| Crystal | Space group | System | measured | Method | Remark | Result |
|---|---|---|---|---|---|---|
| VOCl | Pmmn | neutral V vacancy, under +1.5% of biaxial strain in the (001) plane, 24-atom cell | undoped VOCl (orthorhombic layered oxyhalide (FeOCl type), Pmmn): band gap = 2.0 eV (optical absorption) | B3LYP | - | calculated largest energy gap near the Fermi level 0.452 eV; calculated occupied-unoccupied gap 0.000 eV; net magnetic moment of the simulation cell (spin only) 11 μ_B; highest spin moment of any atom 1.619 μ_B |
| Sr2ZrSnO6 | I4/m | La atom occupying a Sr lattice site (La(Sr)), 1 in 6 | - | DFT (PBE) | - | cell length a 5.815 Å; cell length c 8.402 Å; mean dopant-site bond length (CN = 8) 2.697 Å; relative change in volume per atom 1.622 % |
| CoNi2Al3 | P-3m1 | (10-10) surface, 7.0 Å film | - | DFT (PBE) | doubtful: it includes the strain energy of another functional's geometry | specific surface energy 2.1 J m-2 |
| Al2GaP2As (11-20) | P3m1 | 3.9 Å film | - | DFT-LDA | - | electron affinity (EA) 3.8 eV |
| WNbSe3Te | P3m1 | neutral Nb vacancy (V(Nb)), 24-atom cell | - | rev-vdW-DF2 | - | average DOS within approximately ±0.4 eV of the Fermi level 0.361 states/eV per atom |
| D019 YAl3 | P63/mmc | Ga atom occupying an Al lattice site (Ga(Al)), 1 in 18 | - | DFT (PBEsol) | - | ΔE_sub -0.2 eV |
| Cs2LiGaF6 | P-3m1 | - | - | PET-MAD-S 1.6 (machine-learned potential) | - | formation enthalpy -3.1 eV atom⁻¹ |
| Ta2NbC3 | Immm | - | - | DFT (PBEsol) | - | cell length a 3.142 Å; lattice parameter b 4.444 Å; cell length c 9.427 Å; ρ 12.39 g cm⁻³; avg. NN distance r_NN 2.216 Å; separation of the closest pair of atoms 2.213 Å |